{"formula": "Zn5Y", "sg": "P6/mmm, no. 191", "xc": "AM05", "volume [Å³/atom]": 16.3, "measured": "volume = 17.00 Å³/atom (diffraction)"}